According to r²SCAN+rVV10, Y6CuAuAl4 in I4/mmm, #139 has a volume per atom of 22.9 Å3/atom.
According to DD-r²SCANH, C24H16S2 in P21/c, #14 has a calculated VBM–CBM gap of 3.29 eV.
At the PBEsol level, 6H-SiC in P63mc (started as P63mc (form 1)) shows a volume per atom of 10.4 Å3/atom. When SiC (P63mc) is measured, the volume is 10.36 Å³/atom (6-layer polytype, diffraction).
At the PET-MAD-S 1.6 (machine-learned potential) level, Na2MgHgF6 in R3 (R3 order with 50% unlike pairs) shows a total energy with respect to the R3 configuration with 100% unlike-atom pairs of -8.440 meV/atom.
At the TASK level, COTe in R3m (-1% uniaxial strain along [11-20]) (remark: doubtful) shows a reciprocal of the direction-averaged inverse hole effective mass of 2.058 m_e.
According to r²SCAN, Ba4AgGaO6 in Cmcm, #63 (at 20 GPa) has an electron effective mass of 0.64 m_e.
According to PET-OMat-S (machine-learned potential), Fe2WCSn in P4/mmm, #123 (in the Fe2CrCSn lattice) has an incompressibility of 277 GPa.
At the r²SCAN level, RuCo3Al4 in P4/mmm, #123 shows a heat of formation of -0.60 eV/atom.